Crystal & Space group & Case & Theory & Remark & Result & experiment \\
\hline
LiYCrO4 & P21/c & - & PBE+U & - & a 5.708 Å; lattice constant b 6.173 Å; lattice parameter c 11.25 Å; β angle of the conventional unit cell 113.5 ° & - \\
rhombohedral Li$_{2}$NbOsO$_{6}$ & R$\bar{3}$ & - & PBEsol & - & a 5.135 Å; lattice parameter c 13.61 Å; density ρ 6.298 g/cc; mean NN distance 1.957 Å & - \\
orthorhombic ordered Ge$_{0.375}$Si$_{0.625}$ & Amm2 & -2.4% uniaxial strain along [010], other dimensions held & SevenNet-l3i5 (machine-learned potential) & - & lowest Γ-point phonon frequency excluding acoustic modes (imaginary reported as negative) 89.16 1/cm & - \\
15R-silicon carbide & R3m & -0.5% biaxial strain in the (0001) plane & PBEsol & - & lowest Γ-point phonon frequency excluding acoustic modes (imaginary reported as negative) 161.3 1/cm; relative permittivity ε$_{r}$ (electronic contribution, averaged over directions) 7.166; mean long-wavelength refractive index 2.677; birefringence Δn (n$_{e}$ − n$_{o}$) 0.060 & SiC (15-layer polytype, R3m): size of the birefringence = 0.0474 (doped, at 584 nm, interference fringes in a prism); unstrained SiC (15R, R3m): electronic permittivity = 6.52 (in the basal plane, 300 K), refractive index = 2.65 (in the basal plane) \\
Pb6Se5Te & P3m1 & - & SevenNet-0 (machine-learned potential) & - & bulk modulus K 27 GPa & - \\
CrPSe4 & - & sheet, +3% biaxial strain in its plane & LDA & - & EA 5.32 eV & - \\
cubic Sr$_{2}$InNbO$_{6}$ & Fm$\bar{3}$m & - & mBJ & doubtful & harmonic mean of the directional hole effective masses 1.512 m0 & - \\
orthorhombic CdHgZnTe$_{3}$ & Imm2 & +3% biaxial strain in the (001) plane, other dimensions held & r2SCAN & - & harmonic mean of the directional hole effective masses 0.124 m0; half-trace of the in-plane stress tensor (compression negative) 2.407 GPa & - \\
monoclinic Ba$_{2}$Fe$_{3}$O$_{5}$ & P2/m & - & PBE+U & - & largest local magnetic moment (spin contribution) 3.690 μB & - \\
TaMoIr3Co3 & Amm2 & - & PBE & - & density of states N(E) averaged over approximately E$_{F}$ ± 0.2 eV 0.715 states/eV per atom & - \\
ScBAs2 & P3m1 & - & r2SCAN & - & calculated band gap E$_{g}$ 0.00 eV & - \\
AlGaP2 & P-4m2 & - & PET-OMAD-S (machine-learned potential) & - & average volume per atom 20.3 Å^3/atom & - \\
Y4MnCuTi2O12 & P-1 & -4.5% biaxial strain in the (001) plane & PBE & - & distance from manganese to the furthest atom in its first coordination sphere 2.141 Å; perpendicular strain ε$_{⊥}$ along the (001) normal 5.501 % & - \\
Sr2VReS6 & Fm-3m & - & AM05 & - & average volume per atom 20.1 Å^3/atom & - \\
trigonal Na$_{3}$Ta$_{2}$NbO$_{9}$ & P$\bar{3}$m1 & - & PBE & doubtful & harmonic mean of the directional hole effective masses 1.665 m0 & - \\
tetragonal Sc$_{2}$BiO$_{4}$I & P4/mmm & - & HSE06 & - & calculated E$_{g}$ (direct) 3.469 eV & - \\
trigonal ordered In$_{0.25}$Al$_{0.75}$N & P3m1 & - & PBE & - & lowest Γ-point phonon frequency excluding acoustic modes (imaginary reported as negative) 93.87 1/cm; relative permittivity ε$_{r}$ (electronic contribution, averaged over directions) 5.393 & - \\
CoNi3Ge2Si2 & Pmm2 & -3.6% uniaxial strain along [010], other dimensions held & PBEsol & - & density of states N(E) averaged over approximately E$_{F}$ ± 0.4 eV 0.366 states/eV per atom; E$_{strain}$ 10.92 meV atom⁻¹; longitudinal stress in uniaxial tension (+) or compression (−) -8.097 GPa & - \\
monoclinic ordered Ga$_{0.4}$Al$_{0.6}$Sb & Cm & -3% biaxial strain in the (001) plane & GLLB-SC & - & CBM effective mass 0.16 m0 & - \\
trigonal MgSiSb$_{2}$ & P3m1 & - & r2SCAN+D3(BJ) & - & average volume per atom 30.2 Å^3/atom & - \\
hexagonal bismuth monoiodide & P6$_{3}$/mmc & - & LDA & - & density of states N(E) averaged over approximately E$_{F}$ ± 0.2 eV 1.014 states/eV per atom; mean Fermi speed 5.135 10⁵ m/s; relative energy E$_{rel}$ (reference: C2/m structure) 709.9 meV atom⁻¹ & - \\
anatase TiO2 & I41/amd & +1% uniaxial strain along [110] & SCAN & - & calculated band gap E$_{g}$ 2.50 eV & unstrained TiO2 (anatase, I41/amd): band gap = 3.2 eV \\
trigonal zinc silicon nitride & P3m1 & at 4.5 GPa & PBE & - & a 3.049 Å; lattice parameter c 5.226 Å; density ρ 4.795 g/cc; mean NN distance 1.784 Å; minimum first-shell coordination distance d$_{min}$ of Zn 1.944 Å; distance from zinc to the furthest atom in its first coordination sphere 2.085 Å & - \\
cubic Y2O3 & Ia-3 & - & r2SCAN+rVV10 & doubtful: it includes the strain energy of another functional's geometry & E$_{form}$ -3.98 eV/atom & formation enthalpy = -1905.3 kJ/mol (298 K) \\
orthorhombic Pb$_{3}$ZrTi$_{2}$O$_{9}$ & Cmm2 & - & HSE06 & - & calculated band gap E$_{g}$ 3.53 eV & - \\
rhombohedral ordered Ge$_{2.5}$Si$_{0.5}$C & R3m & -2% biaxial strain in the (0001) plane & PBE & - & density of states N(E) averaged over approximately E$_{F}$ ± 0.2 eV 0.137 states/eV per atom; E$_{strain}$ 8.035 meV atom⁻¹; half-trace of the in-plane stress tensor (compression negative) -3.611 GPa & - \\
monoclinic ordered PdSi$_{0.25}$Ge$_{0.75}$ & P2$_{1}$/m & - & PBEsol & - & density of states N(E) averaged over approximately E$_{F}$ ± 0.4 eV 0.276 states/eV per atom & - \\
cubic zirconium oxide & - & at 10 GPa & HSE06@PBE & - & calculated band gap E$_{g}$ 5.44 eV & ZrO2 (cubic fluorite, Fm-3m) at ambient pressure: band gap = 5.8 eV (indirect) \\
InGaS2 & P-6m2 & - & GW (G0W0@PBE) & - & calculated E$_{g}$ (direct) 1.945 eV & - \\
rocksalt zinc(II) oxide & Fm$\bar{3}$m & - & PBE+D2 & doubtful: it includes the strain energy of another functional's geometry & E$_{form}$ -1.36 eV/atom & ZnO (zincite, P63mc): formation enthalpy = -348 kJ/mol (298 K) \\
monoclinic YSc$_{4}$N$_{5}$ & C2/m & - & r2SCAN & - & E$_{form}$ -2.11 eV/atom & - \\
Fe3CoB4 & Pm & +2% uniaxial strain along [001] & PBE & - & magnetization M 0.45 μB per atom & - \\